Calculated properties

When FePtNi6 in Pmm2 is calculated with SCAN (remark: doubtful: it includes the strain energy of another functional's geometry), the formation energy is -0.10 eV/atom.
When MgNiTe4 in P2_1/c is calculated with PBEsol, the calculated energy gap is 0.00 eV.
We ran PET-OMat-S (machine-learned potential) on MnFePtNi in Pmmm (+1.5% isotropic strain within the (001) plane) and found that its strain-induced change in total energy is 3.313 meV/atom and its half-trace of the in-plane stress tensor (compression negative) is 2.541 GPa.
We ran SCAN on Au2AlSn in P-6m2 (uniaxial strain ∥ [0001]: -2.25%) and found that its density of states within about 0.2 eV of the Fermi energy is 0.271 states/eV per atom, its average v_F is 11.39 10⁵ m/s, its strain-induced change in total energy is 5.185 meV/atom and its longitudinal stress in uniaxial tension (+) or compression (−) is -3.463 GPa.
We ran PBEsol on InGaAlN3 in Cmc2_1 (under an applied pressure of 10 GPa) and found that its V/N is 11.7 Å^3/atom.
We ran GW (G0W0 from PBE) on rock-salt MgS in Fm-3m and found that its calculated energy gap is 4.23 eV.
We ran PBEsol on MgCdSn2O6 in Pmn2_1 and found that its CBM effective mass is 0.21 mₑ.
When an atomically thin sheet of CdInAlSe4 (lattice fixed to that of CdInAlS4) is calculated with TPSS, the CBM effective mass is 0.18 mₑ.
When AuAsSn2O6 in Pmm2 is calculated with WC (remark: doubtful: the gap is so narrow that the bands may be crossed or inverted), the calculated energy gap is 0.12 eV.
When an atomically thin sheet of SnSiCS is calculated with r2SCAN, the calculated direct band gap is 1.190 eV.
When LiAgPtSn in F-43m is calculated with MACE-MPA-0 (machine-learned potential), the bulk modulus is 89 GPa.
When NbW6 in Fmmm (uniaxial strain ∥ [100]: -3%) is calculated with RPBE (remark: doubtful: the k-mesh, or the interpolation on it, may be too coarse), the density of states within about 0.2 eV of the Fermi energy is 0.413 states/eV per atom.
We ran SevenNet-l3i5 (machine-learned potential) on Sn4S7Te in R3m (+1% isotropic strain within the (0001) plane) and found that its strain-induced change in total energy is 0.875 meV/atom and its half-trace of the in-plane stress tensor (compression negative) is 0.546 GPa.
We ran SCAN on ScV2N2Cl in P-6m2 and found that its formation energy is -1.22 eV/atom.
Measurements on unstrained CoSi (FeSi type, P213) find a density of 6.506 g/cm³. We ran PBEsol on epsilon-cobalt monosilicide (uniaxial strain ∥ [110]: -4.5%) and found that its mass per unit volume is 6.988 g/cm^3, its mean NN distance is 2.260 Å, its shortest Si nearest-neighbour distance is 2.248 Å and its maximum first-shell Si–neighbour separation r_max is 2.748 Å.
Experiment gives unstrained SrFCl (P4/nmm) an electronic permittivity of 2.645 (along c) and a refractive index of 1.627 (at 589 nm, least principal value). We ran PBEsol on matlockite-type SrFCl in P4/nmm (+1.2% biaxial strain in the (001) plane) and found that its softest optical mode frequency at q = 0 (negative if unstable) is 104.5 cm-1, its relative permittivity ε_r (electronic contribution, averaged over directions) is 2.977, its zero-frequency electronic refractive index (directional average) is 1.725 and its refractive index difference n_e − n_o is -0.016.
We ran PBE on In3GaS4 in I-42m and found that its softest optical mode frequency at q = 0 (negative if unstable) is -37.79 cm-1.
When In3Ga3WO12 in R3 is calculated with LDA, the calculated direct band gap is 1.998 eV.
We ran r2SCAN on SrMgZnN2 in P2/c and found that its CBM effective mass is 0.17 mₑ.
When TaNbCr3Mn in R3m is calculated with MACE-MPA-0 (machine-learned potential), the formation energy is -0.12 eV/atom.
When ZrN (Fm-3m) at ambient pressure is measured, the volume is 11.99 Å³/atom (diffraction). We ran PET-OMAD-S (machine-learned potential) on ZrN in Fm-3m (at 10 GPa) and found that its V/N is 11.3 Å^3/atom.
We ran PBE on CsLiSO4 (cesium lithium sulfate) in P6_3 and found that its softest optical mode frequency at q = 0 (negative if unstable) is 51.08 cm-1, its relative permittivity ε_r (electronic contribution, averaged over directions) is 2.358, its zero-frequency electronic refractive index (directional average) is 1.536 and its refractive index difference n_e − n_o is -0.003.
We ran MACE-MPA-0 (machine-learned potential) on NaYC2O6 in C2 (uniaxial strain ∥ [100]: +1.6%) and found that its strain-induced change in total energy is 0.707 meV/atom and its longitudinal stress in uniaxial tension (+) or compression (−) is 1.129 GPa.
When Mn6AlGaC2 in P4/mmm is calculated with r2SCAN (remark: doubtful: it includes the strain energy of another functional's geometry), the formation energy is -0.12 eV/atom.